{"compound": "orthorhombic AgPtTa3W3", "space_group": "Pmmm", "method": "r2SCAN+SOC", "cell volume per atom [Å³/atom]": 16.6}
{"compound": "CoPtNi6", "space_group": "Fm-3m", "method": "EAM (force field)", "compression modulus [GPa]": 198}
{"compound": "Co3O4", "space_group": "Fd-3m", "system": "+1.5% biaxial strain in the (001) plane", "method": "CHGNet 0.3.0 (machine-learned potential)", "softest optical mode frequency at q = 0 (negative if unstable) [1/cm]": 126.2}
{"compound": "LiBeBi", "space_group": "P63/mmc", "method": "PBE", "density [g/cm3]": 5.878, "average nearest-neighbor distance ⟨dNN⟩ [Å]": 2.692, "lattice constant a [Å]": 4.232, "c lattice constant [Å]": 8.195, "⟨dNN⟩ (Bi site, 3-fold coordination) [Å]": 2.443}
{"compound": "cubic AuBr", "space_group": "Fm-3m", "method": "HSE06", "theoretical Eg [eV]": 0.00}
{"compound": "CdI2", "system": "free-standing 2D crystal, +2% biaxial strain in its plane", "method": "PW91", "conduction band minimum below the vacuum level [eV]": 4.06}
{"compound": "tetragonal ZnIr2B2", "space_group": "I4/mmm", "method": "PET-OMAD-S+D3(BJ) (machine-learned potential)", "remark": "without LO-TO splitting", "highest phonon wavenumber at q = 0 (without LO–TO splitting) [1/cm]": 717}
{"compound": "tetragonal InLi2Sb", "space_group": "P4/mmm", "system": "+1.6% biaxial strain in the (001) plane", "method": "SCAN", "remark": "doubtful", "average electron speed at the Fermi level [10⁵ m/s]": 10.40}
{"compound": "monoclinic Ru3OsAs8", "space_group": "C2/m", "method": "PBEsol", "θD from the mean sound velocity [K]": 465.4}
{"compound": "monoclinic HfO2", "space_group": "P21/c", "system": "at 9 GPa", "experimental value": "HfO2 (P21/c) at ambient pressure: volume = 11.53 Å³/atom (diffraction)", "method": "PET-MAD-S 1.6 (machine-learned potential)", "cell volume per atom [Å³/atom]": 11.0}
{"compound": "rhombohedral Ti2AlCuO6", "space_group": "R3", "system": "-1% uniaxial strain along [1-100]", "method": "MACE-MPA-0+D3(BJ) (machine-learned potential)", "E_strain [meV atom⁻¹]": 0.724, "uniaxial stress (+ tensile, − compressive) [GPa]": -2.335}
{"compound": "monoclinic SnCuAg2", "space_group": "Pm", "system": "+1.6% uniaxial strain along [010], other dimensions held", "method": "PBEsol", "theoretical Eg [eV]": 0.00}
{"compound": "trigonal HfTiCrN3", "space_group": "P3m1", "method": "MACE-MPA-0 (machine-learned potential)", "arithmetic mean of the Voigt and Reuss shear moduli [GPa]": 115.8, "VRH Young's modulus [GPa]": 300.1, "C11 [GPa]": 396.8, "C12 [GPa]": 167.8, "C13 [GPa]": 166.2, "C33 [GPa]": 414.9}
{"compound": "monoclinic ScLi2AsS4", "space_group": "C2/m", "method": "LDA", "theoretical Eg [eV]": 1.48}
{"compound": "tetragonal MoHfK2O6", "space_group": "P4/mmm", "method": "revTPSS", "density of states within about 0.2 eV of the Fermi energy [states/eV per atom]": 0.105}
{"compound": "hexagonal AlAgCo2", "space_group": "P-6m2", "method": "EAM (force field)", "C44 [GPa]": 39.50, "ν (Hill average)": 0.338, "longitudinal wave speed cL in a polycrystal [km s⁻¹]": 5.019, "transverse acoustic velocity vT in polycrystalline form [km s⁻¹]": 2.481, "θD from the mean sound velocity [K]": 343.6}